{"formula": "Ag1 Al8 Cu4 Ir3", "sg": "Cm", "case": "+0.5% biaxial strain parallel to (100)", "xc": "PET-OMAD-S (machine-learned potential)", "volume [Å3/atom]": 14.8}
{"formula": "Ag1 In1 Se2", "sg": "R-3m", "xc": "LDA", "volume [Å3/atom]": 21.4, "lab value": "Ag1 In1 Se2 (I-42d): volume 27.00 Å³/atom (diffraction)"}
{"formula": "ordered Al0.5Ga0.5As", "sg": "P4/mmm", "xc": "SevenNet-l3i5 (machine-learned potential)", "volume [Å3/atom]": 19.0}
{"formula": "B2 ZrRu", "sg": "Pm-3m", "case": "external pressure of 10 GPa", "xc": "PBEsol", "volume [Å3/atom]": 16.1, "lab value": "ZrRu (Pm-3m) at ambient pressure: volume 17.21 Å³/atom (diffraction)"}
{"formula": "MgLaHg2", "sg": "Fm-3m", "case": "-1% uniaxial strain along [110]", "xc": "PET-OMat-S (machine-learned potential)", "volume [Å3/atom]": 25.6}
{"formula": "Bi1 Hf2 K1 O6", "sg": "P4/mmm", "xc": "r²SCAN", "volume [Å3/atom]": 13.7}
{"formula": "Hg1 Na1 P1", "sg": "P4/nmm", "xc": "PBEsol", "volume [Å3/atom]": 22.0}
{"formula": "WMoS2Se2", "sg": "P-6m2", "xc": "GFN1-xTB (tight binding)", "volume [Å3/atom]": 18.2}
{"formula": "NbWAl6", "sg": "P4/mmm", "xc": "r²SCAN+SOC", "volume [Å3/atom]": 15.3}
{"formula": "Ag2 In1", "sg": "P63/mmc", "xc": "PBE", "volume [Å3/atom]": 19.8}
{"formula": "Ge1 Mg1 N1 Sb1", "sg": "P3m1", "xc": "MACE-MPA-0 (machine-learned potential)", "volume [Å3/atom]": 21.2}
{"formula": "Al4 Ga1 P4 Sb1", "sg": "Cm", "case": "-4.5% biaxial strain parallel to (001)", "xc": "PBE", "volume [Å3/atom]": 21.3}
{"formula": "Bi1 Mn1", "sg": "P63/mmc", "case": "external pressure of 6 GPa", "xc": "LDA", "volume [Å3/atom]": 18.7, "lab value": "Bi1 Mn1 (P63/mmc) at ambient pressure: volume 24.50 Å³/atom (diffraction)"}
{"formula": "cubic Na3Bi", "xc": "MACE-MPA-0 (machine-learned potential)", "volume [Å3/atom]": 28.4}
{"formula": "HfVMoN3", "sg": "P3m1", "case": "at 4.5 GPa", "xc": "SevenNet-l3i5 (machine-learned potential)", "volume [Å3/atom]": 10.0}
{"formula": "As3 Ga2 In1", "sg": "I-4m2", "case": "+0.8% biaxial strain parallel to (001)", "xc": "GFN1-xTB (tight binding)", "volume [Å3/atom]": 24.7}
{"formula": "Cu2 Ni1 Sn1", "sg": "Pmmn", "case": "+3% biaxial strain parallel to (001)", "xc": "PBE", "volume [Å3/atom]": 14.7, "lab value": "unstrained Cu2 Ni1 Sn1 (Fm-3m): volume 13.26 Å³/atom (diffraction)"}
{"formula": "MoAl2", "sg": "Fm-3m", "xc": "r²SCAN", "volume [Å3/atom]": 18.8}
{"formula": "In4 Sn1", "sg": "C2/m", "case": "-1.5% biaxial strain parallel to (001)", "xc": "PBE", "volume [Å3/atom]": 26.8}
{"formula": "Al1 In1 N4 Y2", "sg": "P2/m", "xc": "PBEsol", "volume [Å3/atom]": 12.4}
{"formula": "anatase TiO2", "sg": "I41/amd", "case": "at 2 GPa", "xc": "PET-OMAD-S (machine-learned potential)", "volume [Å3/atom]": 11.2, "lab value": "TiO2 (I41/amd) at ambient pressure: volume 11.35 Å³/atom (298 K, diffraction)"}
{"formula": "Ti", "sg": "Fm-3m", "xc": "PBEsol", "volume [Å3/atom]": 16.7, "lab value": "Ti (P63/mmc): volume 17.64 Å³/atom (diffraction)"}
{"formula": "Cd1 S2 Sn1", "sg": "P4/mmm", "xc": "LDA", "volume [Å3/atom]": 21.0}
{"formula": "PrCr9Cd2", "sg": "R-3m", "xc": "PBE", "volume [Å3/atom]": 14.9}
{"formula": "Hf1 Mg2 O6 Zr1", "sg": "P4/mmm", "xc": "PBE", "volume [Å3/atom]": 13.7}
{"formula": "La2 Ni3 Si6", "sg": "Cmcm", "xc": "PBE", "volume [Å3/atom]": 17.5}
{"formula": "In3 Sb1", "sg": "Pmm2", "xc": "PBEsol", "volume [Å3/atom]": 26.1}
{"formula": "ordered Mg0.75Zn0.25O", "sg": "R-3m", "xc": "PBEsol", "volume [Å3/atom]": 9.4}
{"formula": "Al2 As1 Ga1 P2", "sg": "P3m1", "xc": "PBEsol+D3(BJ)", "volume [Å3/atom]": 20.8}
{"formula": "Cu1 Ni2 Sn1", "sg": "F-43m", "xc": "SCAN", "volume [Å3/atom]": 12.9, "lab value": "Cu1 Ni2 Sn1 (Fm-3m): volume 13.05 Å³/atom (diffraction)"}
{"formula": "La2YTaO7", "sg": "Cmmm", "case": "at 5 GPa", "xc": "SCAN", "volume [Å3/atom]": 14.1}
{"formula": "C1 Ge3 Pb2 Si2", "sg": "Cmm2", "xc": "LDA", "volume [Å3/atom]": 21.9}